First-principles data

CaFe3O5 in Cmcm
functional: DFT-r2SCAN
maximum local magnetic moment: 3.61 Bohr magnetons
spontaneous magnetization: 0.00 T
energy by which FM order is favored over the best competing order: -114 meV per magnetic atom
expt.: ordered moment 4.124 μB (for Fe, 5 K, neutron powder diffraction)

FePd8 in I4/mmm
functional: DFT-r2SCAN
maximum local magnetic moment: 3.60 Bohr magnetons
spontaneous magnetization: 0.56 T
energy by which FM order is favored over the best competing order: 108 meV per magnetic atom

Er2FeGa8 in P4/mmm
functional: DFT-r2SCAN
remark: 4f moments left out
maximum local magnetic moment: 2.00 Bohr magnetons
spontaneous magnetization: 0.00 T
magnitude of the spin polarisation P at the Fermi energy: 0.00 %
energy by which FM order is favored over the best competing order: -169 meV per magnetic atom

Bi2Cu5B4O14 in P-1
functional: r2SCAN+U
remark: the magnetic order is undecided
maximum local magnetic moment: 0.72 Bohr magnetons
spontaneous magnetization: 0.04 T
energy by which FM order is favored over the best competing order: -3 meV per magnetic atom

ZnNiGe2O6 in R3
functional: r2SCAN+U
maximum local magnetic moment: 1.70 Bohr magnetons
spontaneous magnetization: 0.00 T
energy by which FM order is favored over the best competing order: -2 meV per magnetic atom

inverse Heusler Fe2CoSi in F-43m
functional: DFT-r2SCAN
maximum local magnetic moment: 2.81 Bohr magnetons
spontaneous magnetization: 1.42 T
magnitude of the spin polarisation P at the Fermi energy: 15 %
energy by which FM order is favored over the best competing order: 127 meV per magnetic atom
expt.: saturation moment per atom 1.22 μB (polycrystal, 5 K, SQUID magnetometry at 5 T)

SrCrTeO6 in P312
functional: DFT-r2SCAN
maximum local magnetic moment: 1.63 Bohr magnetons
spontaneous magnetization: 0.00 T

ScZr2Si2 in P4/mbm
functional: DFT-r2SCAN
remark: the magnetic order is undecided
maximum local magnetic moment: 0.18 Bohr magnetons
spontaneous magnetization: 0.10 T
magnitude of the spin polarisation P at the Fermi energy: 13 %

MnNi2In4 in P4/mmm
functional: DFT-r2SCAN
maximum local magnetic moment: 3.78 Bohr magnetons
spontaneous magnetization: 0.00 T
magnitude of the spin polarisation P at the Fermi energy: 0.00 %
energy by which FM order is favored over the best competing order: -16 meV per magnetic atom

Fe2O(BO3) warwickite in P21/c
functional: r2SCAN+U+rVV10
maximum local magnetic moment: 3.95 Bohr magnetons
spontaneous magnetization: 0.00 T
energy by which FM order is favored over the best competing order: -47 meV per magnetic atom

Sc6O in P-31m
functional: r2SCAN+rVV10
maximum local magnetic moment: 0.18 Bohr magnetons
spontaneous magnetization: 0.00 T
magnitude of the spin polarisation P at the Fermi energy: 0.00 %
energy by which FM order is favored over the best competing order: -5 meV per magnetic atom

V10In6C in P-31m
functional: DFT-r2SCAN
remark: the magnetic order is undecided
maximum local magnetic moment: 2.04 Bohr magnetons
spontaneous magnetization: 0.05 T
magnitude of the spin polarisation P at the Fermi energy: 0.00 %